DFT results

- MgTe (Fm-3m), at 1 GPa: hybrid DFT (HSE06) calculated band-gap energy 1.05 eV [measured: MgTe (F-43m) at ambient pressure: band gap 3.67 eV (2 K)]
- tetragonal SrRhGa (P4/nmm), -0.75% equibiaxial strain in (001): hybrid DFT (HSE06) calculated band-gap energy 0.00 eV